Computed values

GGA-PBEsol run on lutetium oxide in Ia-3 finished: E_f = -3.61 eV atom⁻¹ [lab value: formation enthalpy = -1878 kJ/mol, or -3.893 eV/atom (C-type)]
PBE0 run on ScNi2 in Fd-3m finished: E_f = -0.40 eV atom⁻¹ [lab value: formation enthalpy = -129 kJ/mol (give or take 0.024, by direct synthesis calorimetry)]
SCAN run on pyrochlore La2Hf2O7 in Fd-3m finished: E_f = -3.86 eV atom⁻¹
SCAN run on LiOH in P4/nmm finished: E_f = -1.66 eV atom⁻¹ [lab value: formation enthalpy = -487.2 kJ/mol (tetragonal, 298 K)]
PET-OMat (a learned potential that was trained on PBE), at its own relaxed structure and not DFT's run on lutetium monosilicide in Cmcm finished: E_f = -0.79 eV atom⁻¹
r2SCAN-L run on zirconium tetrachloride in P2/c finished: E_f = -2.04 eV atom⁻¹ [lab value: formation enthalpy = -980.5 kJ/mol (single crystal, 298 K)]
PBE0 run on Re2P in Pnma finished: E_f = -0.42 eV atom⁻¹
OFR2 run on Ru3Sn7 in Im-3m finished: E_f = -0.19 eV atom⁻¹
r2SCAN+D4 run on hydrogen trititanate in C2/m finished: E_f = -2.72 eV atom⁻¹
HSE06+D3 run on NaInO2 in R-3m finished: E_f = -1.80 eV atom⁻¹
HSE06+D3 run on hemimorphite (Zn4Si2O7(OH)2·H2O) finished: E_f = -1.83 eV atom⁻¹ [lab value: formation enthalpy = -3865 kJ/mol for Zn4Si2H4O10, or -2.003 eV/atom (298.15 K, melt solution calorimetry)]
rVV10 run on L12 YPt3 in Pm-3m finished: E_f = -1.00 eV atom⁻¹ [lab value: formation enthalpy = -347.6 kJ/mol (direct synthesis calorimetry)]
r²SCAN run on mercury chromium selenide in Fd-3m finished: E_f = -0.70 eV atom⁻¹
r2SCAN0 run on bismuth selenoiodide in Pnma finished: E_f = -0.49 eV atom⁻¹ [lab value: formation enthalpy = -103 kJ/mol, or -0.355 eV per atom (at 298 K, by electromotive force measurements)]
BEEF-vdW run on NbRh3 in Pm-3m finished: E_f = -0.52 eV atom⁻¹
vdW-DF3-opt2 run on Heusler LiPd2Ge in Fm-3m finished: E_f = -0.59 eV atom⁻¹